Relaxed structures from a DFT study of Pb on Sb's site in Sb2Se3 (Pnma)

They can include metastable forms and reference structures, such as a clean host or a free molecule. Learned potentials proposed many of the starting structures, and made any amorphous part.

A periodic cell (PbSb23Se36, charge +1), relaxed in r2SCAN+rVV10 with forces of up to 0.11 eV/Å left:
60
Lattice="0 0 -11.609 0 -11.9659 0 -12.0115 0 0" pbc="T T T"
Sb -4.279 -5 -11.178
Sb -4.257 -1.04 -11.19
Sb -4.25 -8.976 -11.125
Se -10.932 -9.255 -11.041
Se -10.529 -5.123 -11.009
Se -10.433 -1.195 -11.042
Se -6.619 -8.998 -10.059
Se -6.643 -5.001 -10.079
Se -6.629 -1.009 -10.135
Sb -11.737 -3.056 -9.86
Sb -12.005 -7.015 -9.837
Se -3.449 -10.993 -9.353
Se -3.439 -2.979 -9.374
Se -3.469 -6.994 -9.345
Pb -0.09 -11.302 -9.224
Se -9.637 -7.073 -8.267
Se -9.535 -2.99 -8.164
Se -9.506 -11.019 -8.023
Sb -5.655 -6.963 -7.753
Sb -5.592 -2.966 -7.771
Sb -5.612 -10.943 -7.734
Se -0.703 -8.965 -7.271
Se -0.741 -4.865 -7.226
Se -0.669 -1.126 -7.049
Sb -10.244 -5.057 -6.534
Sb -10.259 -9.005 -6.358
Se -4.459 -8.948 -6.39
Se -4.449 -4.962 -6.408
Se -4.419 -0.981 -6.379
Sb -10.185 -1.049 -6.289
Sb -1.768 -6.834 -5.448
Sb -1.744 -10.958 -5.296
Se -7.507 -11.025 -5.175
Se -7.58 -7.023 -5.216
Se -7.546 -3.034 -5.188
Sb -1.795 -2.93 -5.095
Se -11.374 -6.828 -4.438
Se -11.331 -10.898 -4.286
Se -11.358 -2.944 -4.108
Sb -6.403 -9.007 -3.815
Sb -6.419 -5.034 -3.826
Sb -6.318 -1.053 -3.838
Se -2.478 -8.935 -3.535
Se -2.516 -5 -3.457
Se -2.434 -0.845 -3.33
Sb -0.148 -8.666 -2.447
Se -8.577 -8.974 -2.245
Se -8.57 -5.02 -2.232
Se -8.51 -1.01 -2.249
Sb -0.023 -1.059 -2.059
Sb -0.283 -4.942 -1.951
Se -5.394 -10.967 -1.525
Se -5.38 -6.992 -1.461
Se -5.359 -3.012 -1.491
Se -1.541 -6.913 -0.698
Se -1.453 -2.912 -0.671
Sb -7.751 -10.977 -0.457
Se -0.791 -10.378 -0.451
Sb -7.757 -6.964 -0.429
Sb -7.754 -2.968 -0.409

A periodic cell (PbSb23Se36, charge +1), relaxed in HSE06:
60
Lattice="0 0 -11.609 0 -11.9659 0 -12.0115 0 0" pbc="T T T"
Sb -4.304 -8.955 -11.227
Sb -4.26 -4.99 -11.193
Sb -4.238 -1.006 -11.246
Se -10.514 -8.848 -11.016
Se -10.454 -4.946 -10.903
Se -10.282 -0.907 -10.523
Se -6.562 -1.018 -10.162
Se -6.63 -8.978 -10.134
Se -6.604 -4.989 -10.129
Sb -11.656 -6.946 -9.696
Pb -0.184 -10.812 -9.644
Se -3.506 -10.976 -9.435
Se -3.472 -6.983 -9.413
Sb -11.674 -3.047 -9.426
Se -3.434 -2.994 -9.424
Se -9.449 -11.653 -8.646
Se -9.571 -6.98 -7.99
Se -9.482 -3.093 -7.966
Sb -5.603 -10.96 -7.791
Sb -5.581 -6.952 -7.831
Sb -5.537 -2.976 -7.82
Se -0.659 -1.013 -7.272
Se -0.723 -8.932 -7.209
Se -0.613 -4.955 -7.232
Se -4.475 -8.958 -6.449
Se -4.451 -4.976 -6.432
Se -4.458 -0.964 -6.43
Sb -10.274 -1.069 -6.343
Sb -10.246 -5.012 -6.219
Sb -10.425 -8.792 -6.108
Sb -1.704 -2.985 -5.383
Sb -1.773 -10.869 -5.301
Sb -1.827 -6.934 -5.279
Se -7.591 -11.014 -5.227
Se -7.567 -7.033 -5.188
Se -7.544 -3.041 -5.19
Se -11.354 -7.023 -4.373
Se -11.421 -10.948 -4.281
Se -11.354 -2.923 -4.319
Sb -6.441 -9.03 -3.851
Sb -6.44 -5.036 -3.798
Sb -6.466 -1.026 -3.847
Se -2.504 -1.007 -3.558
Se -2.475 -8.906 -3.523
Se -2.367 -4.963 -3.518
Se -8.542 -9.001 -2.225
Se -8.546 -4.996 -2.216
Se -8.555 -1.007 -2.203
Sb -0.325 -0.909 -2.188
Sb -0.284 -8.902 -1.871
Sb -0.264 -4.907 -1.839
Se -5.378 -10.98 -1.496
Se -5.39 -6.991 -1.513
Se -5.365 -3.012 -1.529
Se -1.573 -10.902 -0.768
Se -1.534 -6.888 -0.61
Se -1.349 -2.894 -0.588
Sb -7.726 -10.994 -0.441
Sb -7.747 -7.023 -0.448
Sb -7.691 -3.016 -0.429

A periodic cell (PbSb23Se36, net moment 1 μB), relaxed in HSE06:
60
Lattice="0 0 -11.609 0 -11.9659 0 -12.0115 0 0" pbc="T T T"
Sb -4.278 -8.969 -11.16
Sb -4.285 -4.99 -11.161
Sb -4.273 -1.01 -11.166
Se -10.441 -8.833 -11.015
Se -10.432 -4.983 -10.981
Se -10.447 -1.119 -11.038
Se -6.635 -8.995 -10.119
Se -6.624 -5.004 -10.096
Se -6.633 -1.018 -10.128
Pb -11.93 -10.956 -9.682
Sb -11.65 -6.955 -9.729
Sb -11.644 -2.996 -9.739
Se -3.493 -10.977 -9.386
Se -3.472 -6.994 -9.382
Se -3.474 -2.995 -9.385
Se -9.513 -10.938 -8.011
Se -9.553 -6.954 -8.041
Se -9.555 -2.967 -8.042
Sb -5.605 -10.952 -7.753
Sb -5.593 -6.962 -7.794
Sb -5.591 -2.977 -7.789
Se -0.667 -8.934 -7.248
Se -0.684 -4.953 -7.244
Se -0.661 -0.982 -7.235
Se -4.454 -8.955 -6.427
Se -4.463 -4.968 -6.433
Se -4.452 -0.98 -6.426
Sb -10.283 -8.983 -6.31
Sb -10.33 -4.959 -6.266
Sb -10.271 -0.933 -6.306
Sb -1.721 -6.939 -5.36
Sb -1.705 -10.934 -5.334
Sb -1.712 -2.952 -5.346
Se -7.521 -7.044 -5.168
Se -7.517 -3.045 -5.17
Se -7.481 -11.03 -5.149
Se -11.354 -10.94 -4.296
Se -11.391 -6.939 -4.273
Se -11.381 -2.978 -4.264
Sb -6.383 -9.017 -3.779
Sb -6.421 -5.043 -3.79
Sb -6.374 -1.064 -3.786
Se -2.478 -8.937 -3.56
Se -2.52 -4.96 -3.557
Se -2.47 -0.976 -3.55
Se -8.515 -9.003 -2.215
Se -8.541 -5.017 -2.224
Se -8.505 -1.031 -2.217
Sb -0.372 -4.962 -2.062
Sb -0.356 -8.931 -1.982
Sb -0.338 -0.991 -1.969
Se -5.383 -10.99 -1.472
Se -5.369 -6.996 -1.48
Se -5.37 -3.021 -1.473
Se -1.602 -10.938 -0.737
Se -1.535 -6.941 -0.658
Se -1.53 -2.962 -0.656
Sb -7.727 -11.017 -0.416
Sb -7.736 -7.037 -0.44
Sb -7.735 -3.017 -0.434

A periodic cell (PbSb23Se36, charge -1), relaxed in HSE06:
60
Lattice="0 0 -11.609 0 -11.9659 0 -12.0115 0 0" pbc="T T T"
Sb -4.281 -8.948 -11.173
Sb -4.293 -4.973 -11.179
Sb -4.277 -0.995 -11.175
Se -10.457 -1.16 -11.066
Se -10.454 -8.875 -11.043
Se -10.447 -5.02 -10.994
Se -6.64 -8.977 -10.123
Se -6.631 -4.984 -10.107
Se -6.637 -0.999 -10.131
Pb -11.896 -10.995 -9.657
Sb -11.594 -6.999 -9.682
Sb -11.594 -3.026 -9.697
Se -3.504 -10.964 -9.389
Se -3.487 -6.973 -9.386
Se -3.487 -2.981 -9.388
Se -9.49 -10.983 -7.993
Se -9.519 -6.989 -8.015
Se -9.522 -3.001 -8.024
Sb -5.622 -10.938 -7.775
Sb -5.609 -6.948 -7.805
Sb -5.606 -2.963 -7.801
Se -0.627 -8.956 -7.233
Se -0.644 -4.975 -7.23
Se -0.633 -1.009 -7.222
Se -4.469 -4.954 -6.451
Se -4.466 -8.943 -6.449
Se -4.465 -0.965 -6.444
Sb -10.242 -9.045 -6.279
Sb -10.245 -0.971 -6.283
Sb -10.302 -5.009 -6.223
Sb -1.724 -6.959 -5.366
Sb -1.725 -2.962 -5.355
Sb -1.704 -10.944 -5.348
Se -7.521 -7.021 -5.154
Se -7.517 -3.019 -5.153
Se -7.477 -11.003 -5.137
Se -11.359 -10.969 -4.318
Se -11.397 -6.96 -4.299
Se -11.402 -3.001 -4.279
Sb -6.365 -8.997 -3.783
Sb -6.41 -5.021 -3.788
Sb -6.357 -1.042 -3.789
Se -2.487 -8.951 -3.58
Se -2.534 -4.975 -3.572
Se -2.488 -0.981 -3.574
Se -8.503 -8.986 -2.221
Se -8.535 -4.997 -2.224
Se -8.496 -1.01 -2.224
Sb -0.399 -4.963 -2.051
Sb -0.365 -8.927 -1.977
Sb -0.357 -0.993 -1.986
Se -5.39 -10.968 -1.466
Se -5.382 -6.976 -1.467
Se -5.381 -3.003 -1.472
Se -1.591 -10.934 -0.72
Se -1.542 -2.964 -0.654
Se -1.549 -6.95 -0.645
Sb -7.743 -10.995 -0.418
Sb -7.758 -7.022 -0.428
Sb -7.755 -2.993 -0.428

A periodic cell (PbSb23Se36, charge +1), relaxed in DD-RSH-CAM:
60
Lattice="0 0 -11.609 0 -11.9659 0 -12.0115 0 0" pbc="T T T"
Sb -4.298 -8.956 -11.227
Sb -4.253 -4.99 -11.194
Sb -4.231 -1.007 -11.248
Se -10.51 -8.852 -11.022
Se -10.454 -4.947 -10.908
Se -10.276 -0.899 -10.525
Se -6.563 -1.018 -10.157
Se -6.633 -8.977 -10.128
Se -6.607 -4.989 -10.122
Sb -11.666 -6.949 -9.699
Pb -0.194 -10.817 -9.645
Se -3.503 -10.978 -9.428
Se -3.466 -6.984 -9.407
Sb -11.684 -3.04 -9.426
Se -3.426 -2.994 -9.419
Se -9.443 -11.648 -8.646
Se -9.564 -6.985 -7.995
Se -9.479 -3.094 -7.971
Sb -5.617 -10.96 -7.787
Sb -5.59 -6.952 -7.829
Sb -5.544 -2.976 -7.817
Se -0.663 -1.013 -7.274
Se -0.726 -8.928 -7.21
Se -0.618 -4.958 -7.237
Se -4.476 -8.958 -6.441
Se -4.451 -4.976 -6.423
Se -4.459 -0.961 -6.42
Sb -10.267 -1.066 -6.342
Sb -10.242 -5.014 -6.217
Sb -10.417 -8.797 -6.11
Sb -1.71 -2.988 -5.382
Sb -1.78 -10.869 -5.302
Sb -1.83 -6.935 -5.282
Se -7.594 -11.017 -5.236
Se -7.567 -7.034 -5.197
Se -7.543 -3.043 -5.2
Se -11.348 -7.019 -4.368
Se -11.417 -10.951 -4.278
Se -11.349 -2.925 -4.312
Sb -6.433 -9.03 -3.855
Sb -6.46 -1.028 -3.851
Sb -6.431 -5.037 -3.801
Se -2.507 -1.009 -3.555
Se -2.482 -8.907 -3.518
Se -2.37 -4.963 -3.51
Se -8.549 -9 -2.233
Se -8.553 -4.995 -2.223
Se -8.564 -1.007 -2.208
Sb -0.318 -0.909 -2.191
Sb -0.272 -8.902 -1.871
Sb -0.252 -4.903 -1.833
Se -5.375 -10.98 -1.504
Se -5.387 -6.991 -1.52
Se -5.363 -3.013 -1.536
Se -1.579 -10.901 -0.771
Se -1.533 -6.886 -0.602
Se -1.35 -2.888 -0.579
Sb -7.731 -10.993 -0.442
Sb -7.754 -7.021 -0.448
Sb -7.697 -3.014 -0.429

A periodic cell (PbSb23Se36, net moment 1 μB), relaxed in DD-RSH-CAM:
60
Lattice="0 0 -11.609 0 -11.9659 0 -12.0115 0 0" pbc="T T T"
Sb -4.271 -8.97 -11.163
Sb -4.279 -4.992 -11.163
Sb -4.267 -1.012 -11.169
Se -10.438 -8.84 -11.026
Se -10.434 -4.985 -10.99
Se -10.444 -1.116 -11.048
Se -6.634 -8.995 -10.107
Se -6.623 -5.004 -10.085
Se -6.632 -1.018 -10.117
Pb -11.934 -10.957 -9.685
Sb -11.657 -6.959 -9.738
Sb -11.652 -2.994 -9.749
Se -3.492 -10.979 -9.378
Se -3.468 -6.994 -9.373
Se -3.47 -2.997 -9.377
Se -9.506 -10.937 -8.016
Se -9.554 -6.953 -8.048
Se -9.556 -2.966 -8.049
Sb -5.601 -6.961 -7.785
Sb -5.6 -2.976 -7.78
Sb -5.616 -10.951 -7.743
Se -0.666 -8.931 -7.256
Se -0.681 -4.95 -7.254
Se -0.661 -0.984 -7.243
Se -4.452 -8.954 -6.419
Se -4.46 -4.966 -6.424
Se -4.45 -0.979 -6.417
Sb -10.275 -8.982 -6.305
Sb -10.321 -4.959 -6.26
Sb -10.264 -0.935 -6.299
Sb -1.728 -6.939 -5.364
Sb -1.711 -10.934 -5.337
Sb -1.718 -2.953 -5.348
Se -7.486 -11.031 -5.157
Se -7.526 -7.045 -5.178
Se -7.522 -3.046 -5.179
Se -11.356 -10.941 -4.287
Se -11.393 -6.939 -4.264
Se -11.382 -2.979 -4.256
Sb -6.376 -9.017 -3.788
Sb -6.414 -5.044 -3.8
Sb -6.366 -1.065 -3.796
Se -2.48 -8.936 -3.555
Se -2.518 -4.959 -3.55
Se -2.473 -0.975 -3.543
Se -8.518 -9.002 -2.224
Se -8.545 -5.016 -2.232
Se -8.508 -1.03 -2.225
Sb -0.361 -4.961 -2.056
Sb -0.347 -8.93 -1.977
Sb -0.328 -0.99 -1.964
Se -5.383 -10.991 -1.483
Se -5.371 -6.996 -1.491
Se -5.371 -3.022 -1.484
Se -1.604 -10.937 -0.73
Se -1.536 -6.939 -0.648
Se -1.531 -2.96 -0.647
Sb -7.734 -11.015 -0.414
Sb -7.743 -7.036 -0.437
Sb -7.743 -3.016 -0.431

A periodic cell (PbSb23Se36, charge -1), relaxed in DD-RSH-CAM:
60
Lattice="0 0 -11.609 0 -11.9659 0 -12.0115 0 0" pbc="T T T"
Sb -4.274 -8.949 -11.175
Sb -4.286 -4.974 -11.181
Sb -4.271 -0.996 -11.177
Se -10.452 -8.881 -11.051
Se -10.453 -1.158 -11.074
Se -10.448 -5.022 -11.001
Se -6.64 -8.977 -10.113
Se -6.631 -4.984 -10.097
Se -6.637 -0.999 -10.12
Pb -11.908 -10.996 -9.662
Sb -11.606 -7.003 -9.692
Sb -11.606 -3.026 -9.707
Se -3.501 -10.964 -9.381
Se -3.484 -6.974 -9.378
Se -3.484 -2.981 -9.38
Se -9.487 -10.982 -8
Se -9.522 -6.989 -8.022
Se -9.525 -3 -8.032
Sb -5.632 -10.938 -7.766
Sb -5.617 -6.948 -7.796
Sb -5.614 -2.963 -7.792
Se -0.627 -8.953 -7.242
Se -0.642 -4.974 -7.243
Se -0.634 -1.011 -7.231
Se -4.463 -8.942 -6.44
Se -4.466 -4.953 -6.441
Se -4.462 -0.964 -6.435
Sb -10.238 -9.043 -6.273
Sb -10.241 -0.972 -6.277
Sb -10.297 -5.008 -6.219
Sb -1.709 -10.945 -5.354
Sb -1.73 -6.959 -5.372
Sb -1.731 -2.964 -5.36
Se -7.524 -7.023 -5.163
Se -7.521 -3.02 -5.162
Se -7.481 -11.004 -5.145
Se -11.359 -10.969 -4.307
Se -11.398 -6.961 -4.289
Se -11.403 -3.001 -4.268
Sb -6.356 -8.998 -3.791
Sb -6.402 -5.022 -3.796
Sb -6.348 -1.042 -3.798
Se -2.484 -8.949 -3.575
Se -2.528 -4.975 -3.566
Se -2.485 -0.982 -3.569
Se -8.505 -8.986 -2.229
Se -8.539 -4.997 -2.232
Se -8.499 -1.008 -2.233
Sb -0.355 -8.926 -1.967
Sb -0.388 -4.963 -2.042
Sb -0.346 -0.991 -1.977
Se -5.389 -10.968 -1.477
Se -5.382 -6.976 -1.478
Se -5.38 -3.003 -1.483
Se -1.594 -10.932 -0.715
Se -1.551 -6.948 -0.636
Se -1.543 -2.962 -0.645
Sb -7.748 -10.993 -0.417
Sb -7.765 -7.021 -0.425
Sb -7.761 -2.992 -0.426
